Simulation summary

Tl2HgSiSe4 (I-42m), at 0.5 GPa | HLE16 | calculated bandgap 1.8 eV
Bi5SbWO12 (P1, no. 1), (010) plane strained biaxially by +4.5% | DD-PBE0 | calculated bandgap 3.7 eV
lead hafnate (R3m, no. 160), at p = 5 GPa | HSE06 hybrid DFT | calculated bandgap 4.1 eV [measured: PbHfO3 (perovskite, Pbam) at ambient pressure: band gap = 3.4 eV (optical measurement)]
ordered W1.5Mo0.5Rh (Fmm2, no. 42) | HSE06 hybrid DFT | calculated bandgap 0.0 eV
SrMg2S3 (P-3m1), on the lattice of CaMg2S3 | DD-PBE0 | calculated bandgap 3.5 eV
barium zincate (P3121, no. 152), uniaxial strain ∥ [0001]: -3.6%, transverse dimensions constant | EV93 | calculated bandgap 3.1 eV
HfAuIn (F-43m), +2% biaxial strain in the (001) plane, other dimensions held | MS0 | calculated bandgap 0.4 eV
α-TeO2 (P41212) | DD-r2SCANH | calculated bandgap 4.8 eV [measured: band gap = 3.69 eV (powder, 295 K, diffuse reflectance)]
ScZn2SbO6 (R3, no. 146), uniaxial strain ∥ [0001]: +3.6%, transverse dimensions constant | DD-RSH-CAM | calculated bandgap 5.6 eV
VW2 (C2/m) | HSE06 hybrid DFT | calculated bandgap 0.0 eV
Na2LiRhCl6 (R3, no. 146), uniaxial strain ∥ [0001]: +1.6%, transverse dimensions constant | HSE06 hybrid DFT | calculated bandgap 3.7 eV
2H-tantalum ditelluride | SCAN | calculated bandgap 0.0 eV [measured: TaTe2 (C2/m): band gap = 0 eV (metallic, no gap)]
tetragonal copper mercury iodide, +3% uniaxial strain parallel to [001] | HSE06 hybrid DFT | calculated bandgap 1.9 eV [measured: Cu2HgI4 (I-42m): band gap = 1.96 eV (film, optical measurement)]
lithium metaborate (Cc, no. 9) | HSE06 hybrid DFT | calculated bandgap 7.0 eV [measured: LiBO2 (P21/c): optical gap = 7.56 eV (vacuum-UV transmission cutoff)]
Zn2SnTe2Se2 (P2, no. 3), at p = 2 GPa | HISS (remark: doubtful: the k-points may have missed a band edge, or a crossing of bands) | calculated bandgap 0.9 eV
ordered Sr0.5Ca0.5Cl2 (Cmmm, no. 65) | GW (G₀W₀@r2SCAN) | calculated bandgap 8.7 eV
TiMoSi (P4/nmm, no. 129) | MS2 | calculated bandgap 0.0 eV
InGaTe3 (Cmc21, no. 36) | HSE06+D3(BJ) | calculated bandgap 0.9 eV
ordered In0.25Ga0.75P0.5Sb0.5 (R3m, no. 160), +4.5% [11-20]/[1-100] shear strain | r2SCAN meta-GGA | calculated bandgap 0.0 eV
CaZrSiGeO7 (P1, no. 1) | DSH | calculated bandgap 8.2 eV
ZrTi2CuGa2 (I4/mmm, no. 139) | BEEF-vdW | calculated bandgap 0.0 eV
Zr4Co4ZnAg (C2/m, no. 12) | HSE06 hybrid DFT | calculated bandgap 0.0 eV
BaMgIn3 (I-4m2) | r2SCAN meta-GGA | calculated bandgap 0.0 eV
Y2C3N6 (C2/m, no. 12), biaxially strained by +2.4% in the (001) plane, cell otherwise fixed | HSE06 hybrid DFT | calculated bandgap 3.7 eV